{"formula": "ZnTiO3", "sg": "#62", "xc": "rigid-ion Morse (force field)", "cell volume per atom [Å3/atom]": 10.0}
{"formula": "FrCsTiCl6", "sg": "F-43m", "xc": "GGA-PBEsol", "cell volume per atom [Å3/atom]": 30.1}
{"formula": "Mn2W", "sg": "I4/mmm", "xc": "r2SCAN+rVV10", "cell volume per atom [Å3/atom]": 13.9}
{"formula": "B2PAs", "sg": "#122", "case": "-3% uniaxial strain along [110]", "xc": "r²SCAN", "unit-cell parameter a [Å]": 4.591, "unit-cell edge length c [Å]": 9.365, "crystal density [g/cm^3]": 4.293, "average distance from each atom to its closest neighbor [Å]": 1.966, "minimum first-shell coordination distance d_min of B [Å]": 1.942, "first-shell B bond distance (max.) [Å]": 2.065}
{"formula": "CdHgZn5Te7", "sg": "R3m", "xc": "MACE-MPA-0+D3(BJ) (machine-learned potential)", "E_form [eV atom⁻¹]": -0.32}
{"formula": "YGe2NbO8", "sg": "#119", "xc": "LDA", "electron effective mass m* [m₀]": 1.81}
{"formula": "Hf3ZrS2", "sg": "P-3m1", "xc": "HSE", "density of states N(E) averaged over approximately EF ± 0.4 eV [states/eV per atom]": 0.242, "enthalpy of mixing ΔH_mix from the P-3m1 end members Zr2S and Hf2S [meV atom⁻¹]": 0.480}
{"formula": "CdAlAsSe", "sg": "#160", "xc": "PET-OMAD-S (machine-learned potential)", "single-crystal elastic constant C44 [GPa]": 22.44, "isotropic Poisson ratio (VRH)": 0.311, "longitudinal sound velocity vl (polycrystalline) [km s⁻¹]": 4.369, "isotropic aggregate VS [km s⁻¹]": 2.287, "Debye temperature (elastic) [K]": 260.1}
{"formula": "MgCd2ZnS3O", "sg": "Pm", "xc": "HSE", "E_form [eV atom⁻¹]": -1.11}
{"formula": "HfNbSe4", "sg": "P2/m", "xc": "HSE06+D3(BJ)", "E_form [eV atom⁻¹]": -1.18}
{"formula": "YOF", "sg": "#129", "xc": "SevenNet-0 (machine-learned potential)", "cell volume per atom [Å3/atom]": 12.0, "experimental value": "YOF (R-3m): volume 13.10 Å³/atom (diffraction)"}
{"formula": "K4CuP2S8", "sg": "#2", "xc": "EV93", "largest local magnetic moment (spin contribution) [μB]": 0.369}
{"formula": "Gd3RbK2S6", "sg": "C2/m", "xc": "GGA-PBEsol", "crystal density [g/cm^3]": 4.386, "average distance from each atom to its closest neighbor [Å]": 2.866, "unit-cell parameter a [Å]": 7.015, "cell parameter along the b axis [Å]": 12.15, "unit-cell edge length c [Å]": 7.717, "cell angle beta (conventional cell) [degrees]": 107.6}
{"formula": "MgCd3Te4", "sg": "#121", "xc": "HSEsol", "calculated lowest direct bandgap [eV]": 1.811}
{"formula": "Mg2ScNi3", "sg": "#123", "xc": "GGA-PBEsol", "K0 [GPa]": 101}
{"formula": "IrZnCuGa", "sg": "#216", "xc": "HSE", "E_form [eV atom⁻¹]": -0.17}
{"formula": "Sr2AuO2I", "sg": "#166", "xc": "vdW-DF2", "remark": "without LO-TO splitting", "ω_max(Γ) [1/cm]": 514}
{"formula": "orthorhombic SrCuO2", "case": "-3% biaxial strain in the (010) plane", "xc": "PET-OMAD-S (machine-learned potential)", "E_strain [meV atom⁻¹]": 13.26, "average in-plane stress (tensile positive) [GPa]": -5.360}
{"formula": "Hf3ZrNb2N6", "sg": "P-6m2", "xc": "rVV10", "E_form [eV atom⁻¹]": -1.54}
{"formula": "ZrVC", "sg": "#65", "xc": "r2SCAN-L", "density of states N(E) averaged over approximately EF ± 0.2 eV [states/eV per atom]": 0.671}
{"formula": "V2Fe", "sg": "P-3m1", "case": "at 5 GPa", "xc": "MACE-MPA-0 (machine-learned potential)", "lowest q = 0 optical phonon frequency ν_opt (minus sign if imaginary) [1/cm]": 196.6}
{"formula": "A15 Nb3Au", "xc": "LDA", "density of states N(E) averaged over approximately EF ± 0.2 eV [states/eV per atom]": 1.360}
{"formula": "CaLu2AlO", "sg": "#123", "case": "on the lattice of CaY2AlO", "xc": "HSE12s", "calculated electronic band gap [eV]": 0.00}
{"formula": "LuVS4", "sg": "#15", "xc": "r²SCAN", "cell volume per atom [Å3/atom]": 19.5}